Computed values

Lu2SiSe (R-3m) was studied in r²SCAN, where its density of states within about 0.2 eV of the Fermi level equals 0.162 states/eV per atom, its mean Fermi velocity equals 5.691 10⁵ m/s, its shear modulus (Hill average) equals 49.69 GPa, its Young's modulus (Hill average) equals 121.1 GPa, its elastic constant C11 equals 129.1 GPa and its elastic constant C12 equals 38.81 GPa.

AlRh2Ta (P4/mmm) (-1% uniaxial strain along [110]) was studied in GGA-PBEsol, where its density of states within about 0.2 eV of the Fermi level equals 0.494 states/eV per atom, its mean Fermi velocity equals 6.038 10⁵ m/s, its energy relative to the unstrained cell equals 1.019 meV/atom and its uniaxial stress, positive in tension equals -2.429 GPa.

MnFe7 (Cmmm) was studied in GGA-PBEsol, where its density of states within about 0.2 eV of the Fermi level equals 1.021 states/eV per atom, its spin polarisation near the Fermi level equals 45.47 % and its largest spin moment on one atom equals 2.141 μB.

Within BEEF-vdW, SnAl2BaO6 (P4/mmm) (at 12 GPa) is found to have a density of states within about 0.2 eV of the Fermi level of 0.192 states/eV per atom.

RhFeZr2 (P4/mmm) was studied in GGA-PBEsol, where its density of states within about 0.2 eV of the Fermi level equals 0.689 states/eV per atom, its mean Fermi velocity equals 4.017 10⁵ m/s, its spin polarisation near the Fermi level equals 31.80 %, its largest spin moment on one atom equals 1.054 μB and its energy relative to the Cmmm structure equals -15.43 meV/atom.

Within HSE12s, ZrS (P4/nmm) is found to have a density of states within about 0.2 eV of the Fermi level of 0.515 states/eV per atom and a mean Fermi velocity of 5.839 10⁵ m/s.

Experiment gives unstrained FeB (Pnma) an ordered moment of 1.1 μB (for Fe, 4 K, magnetisation). FeB (Cmcm) (+0.5% uniaxial strain along [010]) was studied in TPSS, where its density of states within about 0.2 eV of the Fermi level equals 0.705 states/eV per atom, its mean Fermi velocity equals 3.036 10⁵ m/s, its spin polarisation near the Fermi level equals -44.22 % and its largest spin moment on one atom equals 1.512 μB.

NiIrFeTa (Pmmm) was studied in GGA-PBEsol, where its density of states within about 0.2 eV of the Fermi level equals 0.592 states/eV per atom, its mean Fermi velocity equals 3.419 10⁵ m/s, its spin polarisation near the Fermi level equals -48.72 %, its largest spin moment on one atom equals 1.676 μB, its orbital moment of the most magnetic element equals 0.088 μB and its shear modulus (Hill average) equals 138.2 GPa.

Within GGA-PBEsol, PdCo4Fe5 (P4/mmm) is found to have a density of states within about 0.2 eV of the Fermi level of 0.754 states/eV per atom, a spin polarisation near the Fermi level of -61.54 % and a largest spin moment on one atom of 2.818 μB.

Within HSE, AlAg6Mg (P4/mmm) is found to have a density of states within about 0.2 eV of the Fermi level of 0.267 states/eV per atom.

Zn4Sr2GeSi3 (P-4m2) was studied in HSE, where its density of states within about 0.2 eV of the Fermi level equals 0.160 states/eV per atom.

Within HISS, W3Ti2Ta3 (Immm) (+1.6% uniaxial strain along [001]) is found to have a density of states within about 0.2 eV of the Fermi level of 0.646 states/eV per atom, an energy relative to the unstrained cell of 2.716 meV/atom and a uniaxial stress, positive in tension of 2.807 GPa.